Task: estimate the PET-OMAD-S (machine-learned potential) result for AgGaSeTe in P4/mmm.
Answer: average volume per atom 22.0 Å³ per atom

Q: What does GGA-PBEsol give for CoAuB$_{2}$ in Amm2?
A: The theoretical band gap is 0.00 eV.

Task: estimate the PET-OMat-S (machine-learned potential) result for AgGd$_{2}$Ge$_{2}$ in P4/mbm.
Answer: ΔH$_{f}$ -0.71 eV/atom

Q: What does PET-MAD-S 1.6 (machine-learned potential) give for AgLiSb$_{2}$F$_{12}$ in R-3m (pressurized to 10 GPa)?
A: The average volume per atom is 14.5 Å³ per atom.

In experiments on YbO (Fm-3m), the volume is 14.35 Å³/atom (diffraction).
Task: estimate the GGA-PBE result for rock-salt ytterbium monoxide (remark: doubtful).
Answer: average volume per atom 13.3 Å³ per atom

Task: estimate the HSE result for AgAuO in Cmme.
Answer: theoretical E$_{g}$^dir 1.850 eV

Q: What does GGA-PBEsol give for LiBrF6 in R-3?
A: The orientationally averaged electronic relative permittivity ε$_{r}$,∞ is 2.250, the mean long-wavelength refractive index is 1.500 and the signed birefringence (n$_{ε}$ − n$_{ω}$) is 0.083.

Q: What does r²SCAN give for cesium silver antimony bromide double perovskite in Fm-3m ((001) plane strained biaxially by -1%)?
A: The crystal density is 4.625 g cm⁻³, the mean NN distance is 3.012 Å, the d$_{min}$(Ag–first shell) is 2.772 Å, the maximum first-shell bond length around silver is 2.856 Å and the ε$_{zz}$ (z normal to the (001) plane) is 0.801 %.

When ThAs2 (P4/nmm) is measured, the volume is 23.86 Å³/atom (diffraction).
Task: estimate the MACE-MPA-0 (machine-learned potential) result for beta-thorium diarsenide.
Answer: average volume per atom 24.2 Å³ per atom

Q: What does PET-MAD-S 1.6 (machine-learned potential) give for Mo$_{2}$CuNiAl$_{8}$ in P4/mmm ((100) plane strained biaxially by -3.6%)?
A: The average volume per atom is 16.6 Å³ per atom.

Experiment gives unstrained CdS (P63mc) an electron mass of 0.2 m_e (at Γ).
Q: What does rSCAN give for wurtzite cadmium sulfide ((11-20) plane strained biaxially by -1.2%)?
A: The CBM effective mass is 0.15 mₑ.

Q: What does GGA-PBEsol give for InGaTeSe in Ima2 (under uniaxial strain of -1% in the [100] direction)?
A: The ΔE vs. the undeformed cell is 0.545 meV per atom and the uniaxial stress σ (positive in tension) is -0.643 GPa.

Q: What does GGA-PBE give for Gd$_{3}$InN in Pm-3m (remark: doubtful)?
A: The electronic density of states near the Fermi level (within about 0.2 eV) is 0.600 states/eV per atom and the electron spin polarization in an energy window around E$_{F}$ is -31.12 %.

Task: estimate the GGA-PBE result for MnPdNi6 in P4/mmm.
Answer: ΔH$_{f}$ -0.03 eV/atom

Task: estimate the GGA-PBEsol result for FeMg$_{3}$S$_{8}$ in R-3 ((11-20) plane strained biaxially by -4.5%).
Answer: ΔE vs. the undeformed cell 38.62 meV per atom and mean in-plane stress σ$_{∥}$ (positive = tensile) -8.494 GPa

Task: estimate the PET-OMAD-S (machine-learned potential) result for TaW$_{3}$Si$_{3}$Ge in Pmm2 ((100) plane strained biaxially by -2.4%).
Answer: average volume per atom 14.7 Å³ per atom

Q: What does GGA-PBEsol give for NaSnN in P63mc (-3% uniaxial strain along [0001], other dimensions held)?
A: The lowest Γ-point phonon frequency excluding acoustic modes (imaginary reported as negative) is 43.95 1/cm, the orientationally averaged electronic relative permittivity ε$_{r}$,∞ is 8.355 and the mean long-wavelength refractive index is 2.890.

Q: What does GGA-PBE give for Ti$_{2}$Nb$_{2}$MoC$_{5}$ in R-3m?
A: The electronic density of states near the Fermi level (within about 0.2 eV) is 0.339 states/eV per atom.

When KNbO3 (Pm-3m) is measured, the highest zone-centre phonon is 815 cm⁻¹ (cubic, 1180 K, LO3 mode, IR reflectance).
Task: estimate the DFT-LDA result for cubic perovskite potassium niobate (remark: without LO-TO splitting).
Answer: highest Γ-point phonon frequency 522 1/cm

Q: What does r²SCAN give for ordered Ge$_{0.5}$Si$_{0.5}$O$_{2}$ in F-43m?
A: The CBM effective mass is 0.50 mₑ.

Task: estimate the GGA-PBEsol result for CrMoN2 in P63/mmc (+3.6% biaxial strain in the (0001) plane, other dimensions held).
Answer: theoretical band gap 0.00 eV

Task: estimate the PBE+D3(BJ) result for ordered NbS$_{0.5}$Se$_{1.5}$ in P-6m2 ((0001) plane strained biaxially by +0.5%).
Answer: ΔE vs. the undeformed cell 0.664 meV per atom and mean in-plane stress σ$_{∥}$ (positive = tensile) 0.977 GPa

Q: What does GGA-PBEsol give for Pb2NiN2 in I4/mmm?
A: The ΔH$_{f}$ is 0.57 eV/atom.

In experiments on GaP (wurtzite, P63mc), the band gap is 2.13 eV (nanostructure, 4 K).
Q: What does GW (G₀W₀@PBEsol) give for wurtzite gallium phosphide (under uniaxial strain of -1.2% in the [11-20] direction)?
A: The theoretical band gap is 2.01 eV.

Task: estimate the GGA-PBE result for GeSi$_{2}$N$_{4}$ in Pm ((001) plane strained biaxially by +0.8%).
Answer: CBM effective mass 0.40 mₑ

Task: estimate the r2SCAN+D3(BJ) result for a sheet of CaCdCl$_{4}$.
Answer: electron affinity 3.58 eV

Task: estimate the GGA-PBEsol result for Al$_{3}$GaSb$_{2}$As$_{2}$ in Pmm2.
Answer: average volume per atom 25.9 Å³ per atom

In experiments on Ge3N4 (Fd-3m), the Vickers hardness is 25 GPa (load 5 N).
Task: estimate the PET-MAD-S 1.6 (machine-learned potential) result for beta-germanium nitride.
Answer: stiffness matrix element C44 71.70 GPa, Poisson's ratio (Hill) 0.314, theoretical Vickers hardness (H$_{v}$, empirical model) 12.27 GPa, aggregate compressional wave velocity V$_{P}$ 7.529 km s⁻¹, transverse acoustic velocity v$_{T}$ in polycrystalline form 3.922 km s⁻¹ and θ$_{D}$ from the mean sound velocity 566.0 K

Q: What does PET-OMAD-S (machine-learned potential) give for KCuBrI in R3m (pressurized to 1.5 GPa)?
A: The average volume per atom is 27.1 Å³ per atom.

Q: What does SevenNet-l3i5 (machine-learned potential) give for Fe$_{3}$AlO$_{6}$ in R3 (under uniaxial strain of +0.8% in the [0001] direction)?
A: The ΔE vs. the undeformed cell is 0.479 meV per atom and the uniaxial stress σ (positive in tension) is 1.899 GPa.

Q: What does RPBE give for zinc-blende Si$_{0.5}$Sn$_{0.5}$?
A: The theoretical E$_{g}$^dir is 0.800 eV.

Q: What does GGA-PBE give for Pb$_{3}$ZrSn$_{2}$O$_{9}$ in Cmm2?
A: The CBM effective mass is 0.50 mₑ.